DFT results

Sc2ZrAs2Se2 in P2_1/m
functional: r2SCAN+rVV10
volume per atom: 22.7 Å³ per atom

La2PtO2 in P-3m1
functional: HSE
volume per atom: 20.1 Å³ per atom

Lu2Sc3O7 in C2/m
functional: GGA-PBE
mass density: 7.01 g/cm³
decomposition energy ΔEd (compound minus competing phases): 45 meV per atom
cohesive energy Ec: 6.94 eV atom⁻¹
total density of states (TDOS) at EF: 0.11 per eV per atom

LiV3N4 in Pnnm
functional: r²SCAN
volume per atom: 8.3 Å³ per atom

Li3EuSb2 in P-3m1
functional: r2SCAN+rVV10
mass density: 5.15 g/cm³
decomposition energy ΔEd (compound minus competing phases): 24 meV per atom
cohesive energy Ec: 3.04 eV atom⁻¹
total density of states (TDOS) at EF: 0.63 per eV per atom

CsRb3AuCl3 in Pm-3m
functional: HSE
calculated energy band gap: 4.08 eV

KFeTi2O6 in Immm
functional: r²SCAN
formation energy: -2.74 eV atom⁻¹

V3Cr13 in Pm-3m
functional: GGA-PBE
mass density: 7.27 g/cm³
decomposition energy ΔEd (compound minus competing phases): 2 meV per atom
cohesive energy Ec: 4.40 eV atom⁻¹
total density of states (TDOS) at EF: 0.52 per eV per atom

NiO(OH) in Cmc2_1
functional: r²SCAN
calculated energy band gap: 0.09 eV
experiment: NiO(OH) (phase not stated): optical gap = 1.75 eV (approximate, n-type, charged electrode material, optical absorption)

CaGe2O5 in P-1
functional: r²SCAN
formation energy: -2.28 eV atom⁻¹

K2CuMnF6 in P4/m
functional: r2SCAN+U
volume per atom: 13.8 Å³ per atom

HgO in P4_2/ncm, gap: HSE06, wavelength: 589, thickness: 500
functional: r2SCAN with independent particles and HSE06's gap, at long wavelengths
long-wavelength refractive index (IPA): 2.25
static birefringence Δn (IPA): 0.016
experiment: HgO (montroydite, Pnma): size of the birefringence = 0.28 (at 671 nm, greatest minus least index, Li light); HgO (montroydite, orthorhombic, Pnma): refractive index = 2.5 (at 589 nm, single value)

Li3Al3Sb2As2 in F-43m
functional: r²SCAN
calculated energy band gap: 0.41 eV

Cs2KAlAs2 in Immm
functional: r2SCAN+rVV10
mass density: 3.37 g/cm³
decomposition energy ΔEd (compound minus competing phases): 98 meV per atom
cohesive energy Ec: 2.67 eV atom⁻¹

KDyS2 in R-3m
functional: vdW-DF3-opt2
volume per atom: 25.2 Å³ per atom
experiment: volume = 25.68 Å³/atom (294 K, diffraction)

vacancy-ordered double perovskite Cs2ZrCl6
functional: HSEsol
volume per atom: 31.4 Å³ per atom
experiment: volume = 31.31 Å³/atom (diffraction)

Yb2O3 in C2/m
functional: r2SCAN+rVV10
remark: the magnetic order is undecided
net spin moment: 0.40 μB/atom

K2MnAuBr6 in P2_1/c
functional: r2SCAN+U
maximum on-site magnetic moment: 4.37 μB
magnetic polarization J: 0.15 T
min(E_non-FM) − EFM: 52 meV per magnetic atom

paralaurionite (Pb(OH)Cl)
functional: r2SCAN+rVV10
mass density: 6.25 g/cm³
decomposition energy ΔEd (compound minus competing phases): -36 meV per atom
cohesive energy Ec: 3.73 eV atom⁻¹
experiment: density = 6.05 g/cm³ (paralaurionite, 288 K)

LaPt2Al3 in Cmcm
functional: r²SCAN
formation energy: -1.06 eV atom⁻¹

Cs2CuVS4 in Fddd
functional: r2SCAN+rVV10
electron effective mass in the lightest direction: 1.81 mₑ
heaviest principal electron mass: 4.89 mₑ
electron density-of-states effective mass: 3.32 mₑ
energy separation to the next conduction band at the CBM: 0.11 eV
minimum energy separation to the next conduction band for states near the CBM: 0.00 eV
hole effective mass in the lightest direction: 0.91 mₑ

TiNb in Cmmm
functional: r²SCAN
bulk modulus B: 138 GPa

LiSrScF6 in P-31c
functional: r²SCAN
net spin moment: 0.00 μB/atom

KAgO2 in Cmcm
functional: GGA-PBE
volume per atom: 20.1 Å³ per atom